* Fe5Al2 (space group R-3m, rhombohedral): PET-OMat-S (machine-learned potential) elastic constant C44 61.88 GPa, Poisson's ratio (Hill average) 0.289, longitudinal speed of sound in a polycrystal 5.916 km/s, transverse speed of sound in a polycrystal 3.220 km/s, elastic Debye temperature 467.9 K
* InGa5N5Sb (space group P3m1, trigonal), neutral N vacancy (V_N) (site 1 of 5), 36-atom host supercell: r2SCAN-L density of states within about 0.4 eV of the Fermi level 0.098 states/eV per atom
* tantalum pentoxide (space group C2/m, monoclinic): HSE06 hybrid DFT (remark: doubtful: two programs disagree under PBEsol) mean distance to the nearest neighbour 1.870 Å, lattice constant a 8.614 Å, lattice constant c 5.887 Å
* FeIr7 (space group I4/mmm, tetragonal): DFT (PBEsol) lattice constant a 5.379 Å, lattice constant c 7.610 Å
* Zr2Ru3PdSi3 (space group Amm2, orthorhombic), neutral Si vacancy (V_Si) (next to 1 Pd, 6 Ru and 2 Zr), 36-atom supercell, referenced to the pure elements: HSE06 hybrid DFT (remark: doubtful: it includes the strain energy of another functional's geometry) formation energy 2.65 eV
* Cs2KIrH6 (space group Fm-3m, cubic), neutral K-on-Cs antisite (K_Cs), 40-atom supercell, referenced to the pure elements: WC (remark: doubtful: it includes the strain energy of another functional's geometry) formation energy 0.08 eV
* RhPd2Cu9 (space group P4/mmm, tetragonal), Pd-site Zn (Zn_Pd), 1 of 8 replaced: SG4 (remark: doubtful: it includes the strain energy of another functional's geometry) substitution energy -0.17 eV
* Ba3AuAg3, (100)-oriented film, slab thickness of about 11 Å, indexed in the ordered cell, Ag atoms nearest the surface replaced with Zn: HISS+SOC computed band gap 0.00 eV
* Ba2SrRuO6 (space group R-3, rhombohedral): HISS (remark: not the ground state) largest spin moment on one atom 1.297 μB
* La5RuTe4, (001)-oriented film, slab thickness of about 10 Å, indexed in the ordered cell, Ru atoms nearest the surface replaced with Ti: r2SCAN meta-GGA net magnetic moment 0.42 μB per atom
* Sc4BiSb2 (space group I-42d), neutral Sc vacancy, 28-atom cell: DFT-LDA density of states within about 0.4 eV of the Fermi level 0.906 states/eV per atom
* In3AsSSe2(100) surface (space group Pmn21, orthorhombic), thickness t = 10.3 Å: r2SCAN meta-GGA computed smallest direct gap 1.296 eV
* dicobalt boride (space group I4/mcm, tetragonal): r2SCAN meta-GGA density of states within about 0.4 eV of the Fermi level 0.648 states/eV per atom, spin polarisation near the Fermi level -60.32 %, largest spin moment on one atom 1.450 μB [measured: ordered moment 0.8 μB (tetragonal CuAl2-type, for Co)]
* BaRhPt2Ga4 (space group R-3m), (10-10) surface, 6.1 Å film: r2SCAN meta-GGA mean distance to the nearest neighbour 2.588 Å, distance between the film's outermost nuclei 5.431 Å, shortest distance between two atoms 2.417 Å
* Fe3Ir8 (space group C2/m), (100) surface, 4.1 Å film: r2SCAN meta-GGA net magnetic moment 1.07 μB per atom
* Sn2Si6C2Ge5P (space group Cm, monoclinic), distant dopant pair: PET-OMat-S (machine-learned potential) interaction energy of the pair (negative for attraction) 0.287 eV
* SrRuGe3(100) surface (space group I4mm, tetragonal), thickness t = 11.1 Å: DFT (PBEsol) surface energy 1.04 J/m²
* V2TiO5(001) surface (space group Cmcm, orthorhombic), thickness t = 14.6 Å: r2SCAN+D3(BJ)-ATM ionization potential 3.87 eV
* LaYSi2O7 (space group C2, monoclinic): r2SCAN meta-GGA mean distance from Y to its 6 nearest neighbours 2.266 Å, mean distance from La to its 6 nearest neighbours 2.438 Å
* LiTlCl4 (space group C2/m, monoclinic): MACE-MPA-0+D3(BJ) (machine-learned potential) bulk modulus 15 GPa
* SrCu3O4 (space group Pm-3n, cubic), neutral Cu vacancy (V_Cu), 32-atom host supercell: r2SCAN meta-GGA mean outward shift of the defect site's first shell of neighbours 0.412 Å, largest shift of a host atom 0.412 Å
* La2Zn5Sn (space group P21/m, monoclinic), neutral La self-interstitial (La_i), 32-atom supercell, referenced to the pure elements: r2SCAN meta-GGA formation energy 0.71 eV
* K3NbO2Se2 (space group Fmm2): r2SCAN meta-GGA bulk modulus 15 GPa
* CaV2O5 (space group Pmmn, orthorhombic), vanadium-site Ir (Ir_V), 1 of 8 replaced: mBEEF computed widest gap near the Fermi level 0.560 eV, computed gap between filled and empty levels 0.560 eV